S2Si (P3221); DFT-LDA; calculated smallest direct gap 2.267 eV
Al2MgO4 spinel, -1.5% biaxial strain in the (001) plane; DFT (PBEsol); calculated smallest direct gap 5.343 eV
Pt3S8Sn, two-dimensional crystal; GLLB-SC; calculated smallest direct gap 2.584 eV
Ba2O6SnTi (P4/mmm); SCAN; calculated smallest direct gap 3.263 eV
sphalerite TeZn; PBE+D2; calculated smallest direct gap 1.315 eV; vs experiment: band gap 2.25 eV (zinc blende)
SiS2-type BeCl2, -1% biaxial strain in the (100) plane; rVV10; calculated smallest direct gap 6.393 eV
Al2BN3, sheet, +2% biaxial strain in its plane; DFT (PBE); calculated smallest direct gap 3.071 eV
Ga2AlAs3 (I-4m2); PW91; calculated smallest direct gap 0.628 eV
cubic AlLaO3 (Pm-3m), +2.25% biaxial strain in the (001) plane; GW (G0W0@PBE); calculated smallest direct gap 4.506 eV; vs experiment: unstrained AlLaO3 (perovskite, R-3c): band gap 5.6 eV
hexagonal InN, -0.75% biaxial strain in the (0001) plane; PBE0; calculated smallest direct gap 1.424 eV; vs experiment: unstrained InN (P63mc): band gap 0.7 eV (approximate)
O3PbZr (Amm2), -0.5% biaxial strain in the (010) plane; DFT-LDA; calculated smallest direct gap 2.822 eV
O6Pb2TiZr (Pmm2); PBEsol0; calculated smallest direct gap 4.294 eV
NaLiLa2Sn4O12 (Pm); HSE06 hybrid DFT; calculated smallest direct gap 3.853 eV
Ga2Se4Zn (Ama2), +1% biaxial strain in the (001) plane; AM05; calculated smallest direct gap 0.881 eV; vs experiment: unstrained Ga2Se4Zn (defective stannite, I-42m): band gap 2.32 eV (single crystal, 298 K, optical absorption)
SnSi3O8 (Fmm2); DFT (PBE); calculated smallest direct gap 3.323 eV
Cl5Li2Lu (I4/m), -1.5% uniaxial strain along [110]; HSE06@PBE; calculated smallest direct gap 6.439 eV